DFT results

Compound, Space group, System, Functional, Calculated E_gap [eV], expt.
Ag15Mg8GaSi8Se32, "P-4, no. 81", -, HSEsol, 0.96, -
orthorhombic strontium hafnium oxide, "Pnma, no. 62", -, DD-r2SCANH with spin-orbit coupling, 6.84, "SrHfO3 (Pnma): band gap 6.1 eV (film, spectroscopic ellipsometry)"
BiSiAsO5, "P2_1, no. 4", -, DFT-r2SCAN, 4.23, -
AgPS3, "C2/m, no. 12", -, an optimally tuned hybrid with spin-orbit coupling, 2.74, -
Bi12AuTa3O28, P1, -, DFT-HSE06, 2.49, -
KNaCdTe2 (potassium sodium cadmium telluride), "Cmc2_1, no. 36", -, DFT-HSE06, 2.11, -
SiTe2, Fdd2, -, DFT-HSE06, 1.78, -
NaLi5MgTe4 (sodium lithium magnesium telluride), "R3m, no. 160", -, DFT-HSE06, 2.01, -
Cs4Li3CuSe2S2, "P-4m2, no. 115", -, DFT-HSE06, 2.76, -
Pt2CuGa, Cmcm, no spin, DFT-r2SCAN, 0.00, -
Heusler Ru2TaAl, "Fm-3m, no. 225", -, r2SCANh, 0.45, -
Mn3H13P7O17, "P1, no. 1", -, r2SCAN+U+rVV10, 4.69, -